First-principles data

[vdW-DF2] zircon-type LuVO4 in I41/amd, tetragonal, Sc(Lu) defect, 1 in 8: calculated widest gap in the density of states around EF = 2.872 eV, calculated E_LUMO − E_HOMO = 2.872 eV; vs measured: undoped LuVO4 (I41/amd): band gap 3.79 eV (normal-incidence reflectance maximum)